Calculations on Ni₂O₄Si (Fd3̄m, no. 227) with TPSS yield a largest spin moment on one atom of 0.000 μB. Measurements on Ni2O4Si (Pnma) find an ordered moment of 2.08 μB (for Ni, the larger of two sites' moments, at 2 K, by neutron diffraction, on a powder).
With DFT-PBEsol, we obtain for HfS₄V (I4̄, no. 82) (ferromagnetic (001) sheets with alternating magnetization) a largest spin moment on one atom of 0.805 μB and an energy relative to the ferromagnetic start of 9.35 meV per V atom.
Calculations on HfO₆Sr₂V (P1̄, no. 2) with PBE+U yield a largest spin moment on one atom of 0.980 μB.
With DFT-PBEsol, we obtain for CrCuO₂ (P6₃/mmc, no. 194) (moments alternating up-down-up-down) a largest spin moment on one atom of 2.808 μB and an energy relative to the parallel start of -2.584 meV per Cr atom. In experiments on CrCuO2 (R-3m), the ordered moment is 2.8 μB (single crystal, for Cr, 5 K, neutron diffraction).
Calculations on Li2ReBr6 (P-31m) with DFT-HSE06 (remark: not the ground state) yield a largest spin moment on one atom of 2.285 μB.
Calculations on α-MnMoO4-type CrO₄V (at 4.5 GPa) with LDA+U yield a largest spin moment on one atom of 2.715 μB. Experiment gives CrO4V (Cmcm) at ambient pressure an ordered moment of 2.1 μB (for Cr, 4.2 K).
With DFT-HSE06, we obtain for C₆FeMnN₆Rb₂ (Fm3̄m, no. 225) a largest spin moment on one atom of 1.006 μB.
With M11, we obtain for MgMnCl4 (P2/m) a largest spin moment on one atom of 4.775 μB.
With HISS, we obtain for Gd6UO12 (R-3) a largest spin moment on one atom of 6.846 μB.
Calculations on Mg7MnO8 (P4/mmm) (+1% uniaxial strain along [110]) with TASK yield a largest spin moment on one atom of 4.579 μB and a median energy of the optical transitions of 13.84 eV.
With DFT-r2SCAN, we obtain for cubic Sr2NiWO6 (Fm-3m) a largest spin moment on one atom of 1.688 μB. In the lab, Sr2NiWO6 (tetragonal B-site ordered double perovskite, I4/m) shows an ordered moment of 1.9 μB (for Ni, 1.5 K, neutron powder diffraction).
Calculations on Ba₄NbNiO₈ (Cmmm, no. 65) with DFT-PBEsol yield a largest spin moment on one atom of 0.798 μB.
Calculations on CrF₆Li₂Na (R3̄, no. 148) (constrained to the NaLi₂MoF₆ lattice) with DFT-r2SCAN yield a largest spin moment on one atom of 2.861 μB.
With mBEEF, we obtain for AgF₆HoRb₂ (P4/mmm, no. 123) a largest spin moment on one atom of 3.723 μB.
With PBE0-1/3, we obtain for Mg6MnO8 (Fm-3m) (+1% uniaxial strain along [001], other dimensions held) a largest spin moment on one atom of 3.048 μB.
With PBE0, we obtain for NiTa2O6 (P42/mnm) a largest spin moment on one atom of 1.735 μB. Experiment gives it an ordered moment of 1.6 μB (for Ni, 1.5 K, neutron powder diffraction).